[r2SCAN] LiCaRuGa3 [R3m], (0001) plane strained biaxially by +0.75% (remark: without LO-TO splitting): highest zone-center phonon = 351 cm⁻¹
[r2SCAN] GdVO4 [P4/nbm], -3% uniaxial strain along [110], other dimensions held (remark: without LO-TO splitting): highest zone-center phonon = 831 cm⁻¹; vs measured: unstrained GdVO4 (I41/a): highest zone-centre phonon = 830 cm⁻¹ (Raman)
[BEEF-vdW] InGaSTe [P-3m1], -1.5% biaxial strain in the (0001) plane (remark: without LO-TO splitting): highest zone-center phonon = 266 cm⁻¹
[HISS] NbW4Mo [C2/m], uniaxial [010] strain of +3% (remark: without LO-TO splitting): highest zone-center phonon = 288 cm⁻¹
[r2SCAN] Li2NaTaS4 [P-42m], (001) plane strained biaxially by +3% (remark: without LO-TO splitting): highest zone-center phonon = 441 cm⁻¹
[PBEsol] V6WGe [Pm-3] (remark: without LO-TO splitting): highest zone-center phonon = 290 cm⁻¹
[HSE06] LaTaO4 [I4_1/a], (001) plane strained biaxially by +2.4% (remark: without LO-TO splitting): highest zone-center phonon = 829 cm⁻¹; vs measured: unstrained LaTaO4 (P21/c): highest zone-centre phonon = 832 cm⁻¹ (polycrystal, 97.5% dense, infrared reflectivity fit)
[PET-MAD-S 1.6 (machine-learned potential)] PbSi3 [P-6m2] (remark: without LO-TO splitting): highest zone-center phonon = 467 cm⁻¹
[MACE-MPA-0 (machine-learned potential)] Mn2CoGa [P4mm] (remark: without LO-TO splitting): highest zone-center phonon = 209 cm⁻¹
[r2SCAN] InGa4P3Sb2 [R3m], (0001) biaxial strain, ε∥ = +3%, ε⊥ = 0 (remark: without LO-TO splitting): highest zone-center phonon = 344 cm⁻¹
[r2SCAN] SrTiF5 [C2/c], 4.5 GPa (remark: without LO-TO splitting): highest zone-center phonon = 602 cm⁻¹
[HSE06] SrNiSeO6 [P312] (remark: without LO-TO splitting): highest zone-center phonon = 749 cm⁻¹
[r2SCAN] MgInNO [Pmc21] (remark: without LO-TO splitting): highest zone-center phonon = 598 cm⁻¹
[SevenNet-l3i5 (machine-learned potential)] RbNa2CuO2 [I4/mmm] (remark: without LO-TO splitting): highest zone-center phonon = 613 cm⁻¹
[PBEsol] InO [I4/mmm] (remark: without LO-TO splitting): highest zone-center phonon = 514 cm⁻¹
[PET-OMat-S+D3(BJ) (machine-learned potential)] GeTe2 [Fdd2], (001) plane strained biaxially by -1.5% (remark: without LO-TO splitting): highest zone-center phonon = 250 cm⁻¹